monoclinic CdP4 [P21/c, #14]
functional: r2SCAN
ΘD (elastic): 353.3 K

Hf2ZrTiN4Br4, atomically thin sheet, biaxially strained in plane by +2.25%
functional: HSE06
remark: doubtful
ionisation energy: 7.21 eV

orthorhombic TiCr2Ge6 [C222, #21], (001)-plane biaxial strain: -4.5%
functional: PET-OMat-S (machine-learned potential)
strain energy per atom: 46.25 meV/atom
average of the two in-plane principal stresses (tension taken as positive): -12.73 GPa

AlB5N5P [Amm2]
functional: PBE+D3
remark: doubtful: it includes the strain energy of another functional's geometry
enthalpy of formation: -0.75 eV/atom

monoclinic PtPd5Ge2Si [Pm, #6]
functional: LAK
mean density of states in a window of roughly ±0.2 eV centred on EF: 0.207 states/eV per atom

monoclinic PbSi2N4 [Pm, #6]
functional: GFN1-xTB (tight binding)
atomic volume: 12.7 Å³/atom

orthorhombic KScHf2O6 [Amm2, #38]
functional: PET-OMat-S (machine-learned potential)
atomic volume: 14.0 Å³/atom

rhombohedral Li2TaNbO6 [R3, #146], 1.5 GPa
functional: r2SCAN
directional harmonic mean hole mass ⟨1/mh*⟩⁻¹: 2.093 m_e

tetragonal Be2TeS [P-4m2, #115]
functional: PET-OMAD-S+D3(BJ) (machine-learned potential)
single-crystal elastic constant C44: 62.01 GPa

trigonal PdCo2Si6 [P-3m1, #164]
functional: LDA
mean density of states in a window of roughly ±0.2 eV centred on EF: 0.260 states/eV per atom

tetragonal RbZn4As3 [P4/mmm, #123], (001)-plane biaxial strain: +0.75%
functional: PET-OMat-S (machine-learned potential)
remark: without LO-TO splitting
ω_max(Γ): 209 1/cm

monoclinic TaNi3GeSi3 [Pm, #6], (001)-plane biaxial strain: +1.5%
functional: revTPSS
mean density of states in a window of roughly ±0.2 eV centred on EF: 0.424 states/eV per atom
strain energy per atom: 3.262 meV/atom
average of the two in-plane principal stresses (tension taken as positive): 3.308 GPa

orthorhombic BiTaF8 [Cmmm, #65]
functional: PET-MAD-S 1.6+D3(BJ) (machine-learned potential)
enthalpy of formation: -3.00 eV/atom

orthorhombic Ta2CN [Imm2, #44], Imm2 ordering, 75% unlike pairs
functional: PBEsol
calculated band gap: 0.00 eV

trigonal ZrSi5C3Ge3 [P3m1, #156]
functional: PET-MAD-S 1.6 (machine-learned potential)
enthalpy of formation: 0.11 eV/atom

trigonal AlBNAs [P3m1, #156]
functional: LAK
directional harmonic mean hole mass ⟨1/mh*⟩⁻¹: 0.310 m_e

tetragonal TiTaO4 [P-4m2, #115]
functional: PBE
density: 7.698 g/cc
average nearest-neighbour interatomic distance: 1.982 Å
a-axis lattice constant: 3.493 Å
c-axis length: 5.178 Å
mean distance between the titanium site and the 4 closest atoms: 1.996 Å

CsCdClI2 [Pmmm], on the lattice of CsPbClI2
functional: HSE06@PBE
calculated min. direct gap: 2.602 eV

Sr2AlTaO6 [P4/mmm], -0.75% biaxial strain in the (110) plane
functional: r2SCAN
remark: doubtful
directional harmonic mean hole mass ⟨1/mh*⟩⁻¹: 1.380 m_e

rhombohedral SiGe [R-3m, #166], (10-10)-plane biaxial strain: +2%
functional: LDA
atomic volume: 21.5 Å³/atom

HfW2N3 [P-3m1]
functional: PBE
enthalpy of formation: -0.44 eV/atom

monoclinic CoNi3Ge2Si2 [Pm, #6]
functional: PBE
a-axis lattice constant: 5.366 Å
b lattice parameter: 3.285 Å
c-axis length: 5.824 Å
density: 7.060 g/cc
average nearest-neighbour interatomic distance: 2.315 Å
interaxial angle β in the conventional cell: 90.15 °

W [Im-3m]
functional: r2SCAN
single-crystal elastic constant C44: 152.1 GPa
polycrystalline Poisson's ratio ν (Hill average): 0.285
longitudinal sound speed in the polycrystalline material: 5.286 km s⁻¹
S-wave velocity of the polycrystalline material: 2.897 km s⁻¹
ΘD (elastic): 381.9 K
expt.: C44 = 151 GPa (bcc, single crystal, 298 K), Poisson's ratio = 0.28 (polycrystal, 295 K), longitudinal speed of sound = 5.2496 km/s, transverse speed of sound = 2.88 km/s, Debye temperature = 400 K (low-temperature value)

Pb2ZnS2Te [I4mm]
functional: PBE
enthalpy of formation: -0.30 eV/atom

rock-salt ZrC [Fm-3m]
functional: revPBE
mean density of states in a window of roughly ±0.2 eV centred on EF: 0.153 states/eV per atom
avg. Fermi velocity vF: 5.659 10⁵ m/s

cubic Cs2SiF6 [Fm-3m, #225]
functional: r2SCAN
total (electronic + ionic) dielectric constant: 4.9

cubic K2TaNbO6 [Fm-3m, #225]
functional: LDA
atomic volume: 12.4 Å³/atom

orthorhombic In2Ga2P3Sb [Amm2, #38], -2.4% axial strain in the [100] direction
functional: PBE
maximum distance from P to its first-shell neighbors: 2.594 Å
average transverse strain: 0.578 %

monoclinic Ga4AlP5 [Cm, #8]
functional: PBE
directional harmonic mean hole mass ⟨1/mh*⟩⁻¹: 0.231 m_e

triclinic WO3 [P1, #1], biaxially strained by -2.25% in the (001) plane, cell otherwise fixed
functional: PBE
calculated band gap: 2.63 eV
expt.: unstrained WO3 (P21/c): band gap = 2.8 eV (approximate)

orthorhombic MgZnSSe [Pmm2, #25], +2% axial strain in the [001] direction
functional: PBE
maximum distance from Mg to its first-shell neighbors: 2.571 Å
average transverse strain: -0.747 %

tetragonal Ta2S5 [I4/mmm, #139]
functional: RPBE
mean density of states in a window of roughly ±0.2 eV centred on EF: 0.432 states/eV per atom